Simulation summary

compound & space group & case & method & remark & computed electronic band gap [eV] & experiment \\
\hline
CaS2C2O6Br6 & R-3 & - & r2SCAN+D3(BJ) & - & 3.54 & - \\
Se (elemental selenium) & Pnnm & - & evGW0@r2SCAN & - & 2.19 & Se (grey (trigonal), P3121): band gap = 1.8 eV \\
Bi3NbO7 & C2221 & +2.4% biaxial strain in the (010) plane & HSE06 & - & 2.99 & - \\
GaAl3B2N6 & P3m1 & at 10 GPa & optB88-vdW & - & 3.96 & - \\
Pb$_{3}$HgTe$_{4}$ & P-43m & - & HSE06 & doubtful: so small a gap may close between the k-points & 0.06 & - \\
Ru$_{6}$In$_{5}$Sn & Cmmm & - & AM05 & - & 0.00 & - \\
GdCoGe$_{3}$ & I4mm & keeping the LaCoGe$_{3}$ lattice & HISS & - & 0.00 & - \\
InGa$_{2}$TeSe$_{2}$ & P3m1 & external pressure of 2 GPa & HSE06+D3 & - & 0.93 & - \\
BaCaRuBO$_{6}$ & F-43m & - & HSE06 & not the ground state & 1.45 & - \\
Mo$_{2}$NbSnS$_{8}$ & Amm2 & - & HSE06+D3(BJ) & - & 0.00 & - \\
ordered Cd$_{2}$PdGa$_{0.5}$Al$_{0.5}$ & P-6m2 & keeping the Mg$_{4}$Pd$_{2}$GaAl lattice & HSE06 & - & 0.00 & - \\
C40H24S2 & P-1 & at 2 GPa & MN12-SX & - & 1.03 & C40H24S2 (P-1): optical gap = 1.81 eV (film, UV-vis absorption onset) \\